formula  symmetry  method  atomic volume [Å³/atom]  experiment
YAu6Ga2  #12  r2SCAN meta-GGA  19  -
CsLi3Sn4Br12  #204  r2SCAN+rVV10  32  -
Rb2In3  I4/mmm  r2SCAN meta-GGA  38  -
CaPt2Al3  #12  r2SCAN meta-GGA  19  -
VPd6Cd  P4/mmm  r2SCAN meta-GGA  15  -
K4CrPu3S8  #166  r2SCAN+rVV10  25  -
LaGa2  #141  r2SCAN meta-GGA  24  LaGa2 (P6/mmm): volume 23.72 Å³/atom (293 K, diffraction)
Fe7Ti3O15  #9  r2SCAN+U  10  -
Ti3Mn2Al3  #71  r2SCAN meta-GGA  15  -
KAg2OsCl8  P-1  r2SCAN+rVV10  24  -
TiCuAl  P-62m  r2SCAN meta-GGA  14  -
CaAg6Ga2  #123  r2SCAN meta-GGA  19  -
C10H12ClNO2  P-1  r2SCAN+rVV10  9  -
SrGa2H2  #164  r2SCAN meta-GGA  16  volume 15.71 Å³/atom (diffraction)
Au2F5  #2  r2SCAN meta-GGA  15  -
MnAmI6  #12  r2SCAN+U+rVV10  40  -
Na2Ba4Ru2O11  #38  r2SCAN meta-GGA  15  -
Ca6Pb2NF  Fm-3m  r2SCAN meta-GGA  24  -
TaNi2Ir  Amm2  r2SCAN meta-GGA  13  -
Ti2CuZn5  I4/mmm  r2SCAN meta-GGA  14  -
YScMg4  Immm  r2SCAN meta-GGA  25  -
ZrTaMn4  #160  r2SCAN meta-GGA  15  -
Li4FeAlO6  #5  r2SCAN+U  8  -
SrNiF5  #15  r2SCAN+U  15  -
Sc2Mn3Si  #5  r2SCAN meta-GGA  16  -
Lu2CBr2  #164  r2SCAN+rVV10  22  -
BaPdP  #14  r2SCAN+rVV10  25  -
TbBr3  P63/mmc  r2SCAN+rVV10  38  -
C18H16O2  #14  r2SCAN+rVV10  9  -
K2HI  #62  r2SCAN+rVV10  32  -
Au2InAl2  #194  r2SCAN meta-GGA  20  -
MoPt9Cu2  P4/mmm  r2SCAN meta-GGA  15  -